When Zr6NO2 (space group Pnnm, orthorhombic) is calculated with r2SCAN, the lattice constant a is 5.187 Å, the lattice constant b is 5.666 Å, the lattice constant c is 9.805 Å, the density is 6.838 g/cm³, the mean distance to the nearest neighbour is 2.277 Å and the shortest distance between two atoms is 2.267 Å.
We ran PBEsol on a (100) film of Ni2AgSn (about 9 Å thick ({0001} on the underlying hexagonal axes)) and found that its lattice constant a is 5.399 Å, its lattice constant b is 9.647 Å, its mean distance to the nearest neighbour is 2.559 Å and its height between the outermost atoms is 7.145 Å.
We ran r2SCAN on an Ag-for-Zn substitution in zincblende ZnSe (space group F-43m, cubic) (1 of 16 replaced) and found that its lattice constant a is 5.681 Å, its mean distance from the doped site to its 4 nearest neighbours is 2.582 Å and its change in volume per atom is 0.818 %.
We ran HSE06 on RbKCd2As2 (space group P-3m1, trigonal) and found that its lattice constant a is 4.553 Å, its lattice constant c is 10.55 Å, its density is 4.378 g/cm³, its mean distance to the nearest neighbour is 2.991 Å and its shortest distance between two atoms is 2.629 Å.
When a Bi-for-Mo substitution in A15 Mo3Al (doped with 4.17% bismuth) is calculated with r2SCAN, the lattice constant a is 4.983 Å, the mean distance from the doped site to its 14 nearest neighbours is 2.962 Å and the change in volume per atom is 2.211 %.
We ran r2SCAN on Cu2ZnSnSe4 (space group I-42m) and found that its lattice constant a is 5.689 Å and its lattice constant c is 11.43 Å. In experiments on it, a = 5.688, c = 11.341 Å (stannite, 300 K).
When Hf3Co4Ge4 (space group C2/m) is calculated with r2SCAN, the lattice constant a is 7.590 Å, the lattice constant b is 12.78 Å and the lattice constant c is 3.792 Å.
When TeSe (space group P2_12_12_1, orthorhombic) is calculated with PBEsol, the lattice constant a is 6.303 Å, the lattice constant b is 6.568 Å, the lattice constant c is 11.01 Å, the density is 6.019 g/cm³, the mean distance to the nearest neighbour is 2.651 Å and the shortest distance between two atoms is 2.553 Å.
We ran r2SCAN on ZrGe (space group Cmcm, orthorhombic) and found that its lattice constant a is 3.829 Å, its lattice constant b is 10.14 Å, its lattice constant c is 3.868 Å, its density is 7.247 g/cm³, its mean distance to the nearest neighbour is 2.684 Å and its shortest distance between two atoms is 2.633 Å.
We ran HSE06 on Rb4OBr2 (space group I4/mmm) and found that its lattice constant a is 5.482 Å, its lattice constant c is 17.38 Å, its density is 3.290 g/cm³, its mean distance to the nearest neighbour is 2.942 Å and its mean distance from Rb to its nearest neighbour is 2.710 Å. Experiment gives it a = 5.444, c = 17.25 Å (diffraction).
We ran r2SCAN on La2Pd4InAl3 (space group C222, orthorhombic) and found that its lattice constant a is 6.196 Å, its lattice constant b is 6.523 Å and its lattice constant c is 10.13 Å.
When Ir4Al (space group I4/m, tetragonal) is calculated with r2SCAN, the lattice constant a is 6.042 Å, the lattice constant c is 3.861 Å, the density is 18.75 g/cm³, the mean distance to the nearest neighbour is 2.670 Å and the shortest distance between two atoms is 2.668 Å.
When Sn4PtS3Se7 (space group Cm, monoclinic) is calculated with r²SCAN+rVV10, the lattice constant a is 13.82 Å, the lattice constant b is 3.756 Å, the lattice constant c is 14.22 Å, the density is 5.946 g/cm³, the mean distance to the nearest neighbour is 2.579 Å and the β of the conventional cell is 93.43 °.
When SrRuNiO6 (space group P312, trigonal) is calculated with PBEsol, the lattice constant a is 5.003 Å and the lattice constant c is 5.311 Å.
We ran r²SCAN+D3(BJ) on W3S4Te2 (space group Cm) and found that its lattice constant a is 13.31 Å, its lattice constant b is 3.289 Å and its lattice constant c is 10.11 Å.
When Ba3Zn2Sn2 (space group C2/m, monoclinic) is calculated with r2SCAN, the lattice constant a is 12.62 Å, the lattice constant b is 5.098 Å and the lattice constant c is 8.250 Å.